First-principles data

Q: What does non-SCC DFTB (tight binding) give for 3C-SiC (space group F-43m)?
A: The volume is 10.5 Å³ per atom.
As measured, SiC (F-43m) has a volume of 10.35 Å³/atom (diffraction).